First-principles data

formula, symmetry, theory, result, observed
Ga4Co3Mg2, Fmmm, DFT (r2SCAN), Drude plasma energy ħΩ_p 3.37 eV; RMS Fermi velocity 4.41 ×10⁵ m/s; ρλ 20.9 ×10⁻¹⁶ Ω m²; smallest intraband plasma frequency 2.84 eV; maximum Drude plasma frequency 4.02 eV; product of bulk resistivity and mean free path (ρ0λ) along the optimal axis 15.7 ×10⁻¹⁶ Ω m², -
ScP, P63/mmc, DFT (r2SCAN), Drude plasma energy ħΩ_p 2.24 eV; RMS Fermi velocity 5.83 ×10⁵ m/s; ρλ 59.0 ×10⁻¹⁶ Ω m²; smallest intraband plasma frequency 1.99 eV; maximum Drude plasma frequency 2.35 eV; product of bulk resistivity and mean free path (ρ0λ) along the optimal axis 53.4 ×10⁻¹⁶ Ω m², -
Zr4FeZn, P4/mcc, DFT (r2SCAN), Drude plasma energy ħΩ_p 1.98 eV; RMS Fermi velocity 1.67 ×10⁵ m/s; ρλ 24.4 ×10⁻¹⁶ Ω m²; smallest intraband plasma frequency 1.86 eV; maximum Drude plasma frequency 2.20 eV; product of bulk resistivity and mean free path (ρ0λ) along the optimal axis 19.1 ×10⁻¹⁶ Ω m², -
Mn4MoZr, F-43m, DFT (r2SCAN), Drude plasma energy ħΩ_p 1.67 eV; RMS Fermi velocity 1.64 ×10⁵ m/s; ρλ 31.8 ×10⁻¹⁶ Ω m², -
Mn3Ta3C, I41md, DFT (r2SCAN), Drude plasma energy ħΩ_p 1.36 eV; RMS Fermi velocity 1.70 ×10⁵ m/s; ρλ 49.4 ×10⁻¹⁶ Ω m²; smallest intraband plasma frequency 1.10 eV; maximum Drude plasma frequency 1.48 eV; product of bulk resistivity and mean free path (ρ0λ) along the optimal axis 42.7 ×10⁻¹⁶ Ω m², -
L12 Rh3Sc, -, DFT (r2SCAN), Drude plasma energy ħΩ_p 5.92 eV; RMS Fermi velocity 4.71 ×10⁵ m/s; ρλ 7.49 ×10⁻¹⁶ Ω m², -
AuPdBa3, Amm2, DFT (r2SCAN), Drude plasma energy ħΩ_p 1.68 eV; RMS Fermi velocity 2.46 ×10⁵ m/s; ρλ 50.5 ×10⁻¹⁶ Ω m²; smallest intraband plasma frequency 1.35 eV; maximum Drude plasma frequency 2.11 eV; product of bulk resistivity and mean free path (ρ0λ) along the optimal axis 36.9 ×10⁻¹⁶ Ω m², -
Ba3YSb2O9, P-3m1, DFT (r2SCAN), Drude plasma energy ħΩ_p 2.12 eV; RMS Fermi velocity 5.18 ×10⁵ m/s; ρλ 60.9 ×10⁻¹⁶ Ω m²; smallest intraband plasma frequency 0.55 eV; maximum Drude plasma frequency 2.57 eV; product of bulk resistivity and mean free path (ρ0λ) along the optimal axis 42.1 ×10⁻¹⁶ Ω m², -
AuNi4N, C2/c, DFT (r2SCAN), Drude plasma energy ħΩ_p 2.79 eV; RMS Fermi velocity 2.20 ×10⁵ m/s; ρλ 14.7 ×10⁻¹⁶ Ω m²; smallest intraband plasma frequency 2.40 eV; maximum Drude plasma frequency 3.06 eV; product of bulk resistivity and mean free path (ρ0λ) along the optimal axis 12.5 ×10⁻¹⁶ Ω m², -
Zn8PdIr2, Immm, DFT (r2SCAN), Drude plasma energy ħΩ_p 4.97 eV; RMS Fermi velocity 6.88 ×10⁵ m/s; ρλ 14.3 ×10⁻¹⁶ Ω m²; smallest intraband plasma frequency 3.26 eV; maximum Drude plasma frequency 6.42 eV; product of bulk resistivity and mean free path (ρ0λ) along the optimal axis 8.94 ×10⁻¹⁶ Ω m², -
AlTiPt2, C2/m, DFT (r2SCAN), Drude plasma energy ħΩ_p 4.10 eV; RMS Fermi velocity 5.26 ×10⁵ m/s; ρλ 16.7 ×10⁻¹⁶ Ω m²; smallest intraband plasma frequency 1.95 eV; maximum Drude plasma frequency 5.98 eV; product of bulk resistivity and mean free path (ρ0λ) along the optimal axis 8.53 ×10⁻¹⁶ Ω m², -
AuGe13Si17P, Pm, DFT (r2SCAN), Drude plasma energy ħΩ_p 1.31 eV; RMS Fermi velocity 4.33 ×10⁵ m/s; ρλ 133 ×10⁻¹⁶ Ω m²; smallest intraband plasma frequency 0.17 eV; maximum Drude plasma frequency 2.15 eV; product of bulk resistivity and mean free path (ρ0λ) along the optimal axis 50.7 ×10⁻¹⁶ Ω m², -
Ce6O5N, C2/m, DFT (r2SCAN), Drude plasma energy ħΩ_p 3.30 eV; RMS Fermi velocity 3.89 ×10⁵ m/s; ρλ 19.1 ×10⁻¹⁶ Ω m²; smallest intraband plasma frequency 2.98 eV; maximum Drude plasma frequency 3.78 eV; product of bulk resistivity and mean free path (ρ0λ) along the optimal axis 14.4 ×10⁻¹⁶ Ω m², -
ZnHf3N2, P63/mmc, DFT (r2SCAN), Drude plasma energy ħΩ_p 3.46 eV; RMS Fermi velocity 3.54 ×10⁵ m/s; ρλ 15.8 ×10⁻¹⁶ Ω m²; smallest intraband plasma frequency 3.43 eV; maximum Drude plasma frequency 3.47 eV; product of bulk resistivity and mean free path (ρ0λ) along the optimal axis 15.0 ×10⁻¹⁶ Ω m², -
La3CBi, Pnma, r²SCAN+rVV10, Drude plasma energy ħΩ_p 0.89 eV; RMS Fermi velocity 1.77 ×10⁵ m/s; ρλ 129 ×10⁻¹⁶ Ω m²; smallest intraband plasma frequency 0.72 eV; maximum Drude plasma frequency 1.07 eV; product of bulk resistivity and mean free path (ρ0λ) along the optimal axis 96.3 ×10⁻¹⁶ Ω m², -
PdSr2Na3O6, C2/m, DFT (r2SCAN), Drude plasma energy ħΩ_p 0.96 eV; RMS Fermi velocity 0.96 ×10⁵ m/s; ρλ 56.6 ×10⁻¹⁶ Ω m²; smallest intraband plasma frequency 0.67 eV; maximum Drude plasma frequency 1.36 eV; product of bulk resistivity and mean free path (ρ0λ) along the optimal axis 31.3 ×10⁻¹⁶ Ω m², -
NiLaCN, P4/nmm, DFT (r2SCAN), Drude plasma energy ħΩ_p 3.68 eV; RMS Fermi velocity 4.45 ×10⁵ m/s; ρλ 17.0 ×10⁻¹⁶ Ω m²; smallest intraband plasma frequency 1.70 eV; maximum Drude plasma frequency 4.35 eV; product of bulk resistivity and mean free path (ρ0λ) along the optimal axis 12.2 ×10⁻¹⁶ Ω m², -
tetragonal V5Si3, -, DFT (r2SCAN), Drude plasma energy ħΩ_p 3.11 eV; RMS Fermi velocity 3.03 ×10⁵ m/s; ρλ 16.0 ×10⁻¹⁶ Ω m²; smallest intraband plasma frequency 2.99 eV; maximum Drude plasma frequency 3.17 eV; product of bulk resistivity and mean free path (ρ0λ) along the optimal axis 15.6 ×10⁻¹⁶ Ω m², plasma energy 2.9 eV (Drude fit to optical constants)
KGe2Cl6, C2/m, r²SCAN+rVV10, Drude plasma energy ħΩ_p 3.04 eV; RMS Fermi velocity 9.64 ×10⁵ m/s; ρλ 51.1 ×10⁻¹⁶ Ω m²; smallest intraband plasma frequency 0.06 eV; maximum Drude plasma frequency 5.26 eV; product of bulk resistivity and mean free path (ρ0λ) along the optimal axis 17.0 ×10⁻¹⁶ Ω m², -
V3C2, R-3c, DFT (r2SCAN), Drude plasma energy ħΩ_p 3.65 eV; RMS Fermi velocity 2.67 ×10⁵ m/s; ρλ 10.6 ×10⁻¹⁶ Ω m²; smallest intraband plasma frequency 2.85 eV; maximum Drude plasma frequency 4.87 eV; product of bulk resistivity and mean free path (ρ0λ) along the optimal axis 6.25 ×10⁻¹⁶ Ω m², -
BiSn2In, P4/mmm, r²SCAN+rVV10, Drude plasma energy ħΩ_p 9.39 eV; RMS Fermi velocity 13.2 ×10⁵ m/s; ρλ 7.65 ×10⁻¹⁶ Ω m²; smallest intraband plasma frequency 9.35 eV; maximum Drude plasma frequency 9.47 eV; product of bulk resistivity and mean free path (ρ0λ) along the optimal axis 7.65 ×10⁻¹⁶ Ω m², -
Zn3Ir2Sr, P6/mmm, DFT (r2SCAN), Drude plasma energy ħΩ_p 4.29 eV; RMS Fermi velocity 5.64 ×10⁵ m/s; ρλ 17.2 ×10⁻¹⁶ Ω m²; smallest intraband plasma frequency 2.50 eV; maximum Drude plasma frequency 6.54 eV; product of bulk resistivity and mean free path (ρ0λ) along the optimal axis 8.73 ×10⁻¹⁶ Ω m², -
HfSc4Sb5, Immm, r²SCAN+rVV10, Drude plasma energy ħΩ_p 3.10 eV; RMS Fermi velocity 6.13 ×10⁵ m/s; ρλ 32.4 ×10⁻¹⁶ Ω m²; smallest intraband plasma frequency 2.56 eV; maximum Drude plasma frequency 3.44 eV; product of bulk resistivity and mean free path (ρ0λ) along the optimal axis 27.2 ×10⁻¹⁶ Ω m², -
MgSrGe3, Cmcm, DFT (r2SCAN), Drude plasma energy ħΩ_p 4.13 eV; RMS Fermi velocity 7.35 ×10⁵ m/s; ρλ 21.9 ×10⁻¹⁶ Ω m²; smallest intraband plasma frequency 3.30 eV; maximum Drude plasma frequency 4.68 eV; product of bulk resistivity and mean free path (ρ0λ) along the optimal axis 16.6 ×10⁻¹⁶ Ω m², -